Q: What does MACE-MPA-0 (machine-learned potential) give for K2PdF4 (space group I4/mmm)?
A: The atomic volume is 17.9 Å³ per atom.

Task: estimate the PET-MAD-S 1.6 (machine-learned potential) result for W$_{7}$Ta (space group C2/m, monoclinic) ((001) in-plane biaxial strain of -2.25%).
Answer: atomic volume 15.8 Å³ per atom

Task: estimate the DFT-PBE result for Al$_{9}$NbTa$_{2}$ (space group Fmmm, orthorhombic) ([001] axis strained uniaxially by -0.8%).
Answer: atomic volume 15.9 Å³ per atom

Q: What does PET-OMAD-S (machine-learned potential) give for PdPtCo₂O₄ (palladium platinum cobalt oxide) (space group C2/m) (+1.5% biaxial strain in the (100) plane)?
A: The atomic volume is 10.3 Å³ per atom.

Q: What does PET-OMAD-S (machine-learned potential) give for Sb (space group I41/amd)?
A: The atomic volume is 28.2 Å³ per atom.
In experiments on Sb (R-3m), the volume is 30.14 Å³/atom (diffraction).

Task: estimate the DFT-PBE result for WNi2Al (space group Fm-3m) (at 16 GPa).
Answer: atomic volume 12.1 Å³ per atom

Task: estimate the PET-OMat-S (machine-learned potential) result for MnRb$_{2}$Se$_{2}$ (space group Ibam, orthorhombic) ((100) in-plane biaxial strain of -1.2%).
Answer: atomic volume 33.8 Å³ per atom
Measurements on unstrained MnRb2Se2 (Ibam) find a volume of 33.13 Å³/atom (diffraction).

Task: estimate the MACE-MPA-0 (machine-learned potential) result for FeSi-type RuSi (space group P2$_{1}$3, cubic) (P = 4.5 GPa).
Answer: atomic volume 12.9 Å³ per atom

Task: estimate the DFT-PBEsol result for C15 MgZn2 (space group Fd-3m).
Answer: atomic volume 15.9 Å³ per atom
In the lab, MgZn2 (P63/mmc) shows a volume of 16.23 Å³/atom (diffraction).

Task: estimate the MACE-MPA-0 (machine-learned potential) result for rhombohedral perovskite NbKO$_{3}$ (R3c starting geometry).
Answer: atomic volume 13.7 Å³ per atom
When NbKO3 (P4mm) is measured, the volume is 12.98 Å³/atom (diffraction).

Q: What does DFT-PBEsol give for AlCuGeSe$_{4}$ (space group I$\bar{4}$, tetragonal) ((100) in-plane biaxial strain of -1%)?
A: The atomic volume is 22.5 Å³ per atom.

Q: What does DFT-PBEsol give for Pb$_{2}$SiN$_{2}$Cl$_{2}$ (space group C2/m, monoclinic) (P = 2 GPa) (remark: doubtful: it relaxed to a cell whose proportions differ from the given one's by over 8%)?
A: The atomic volume is 19.3 Å³ per atom.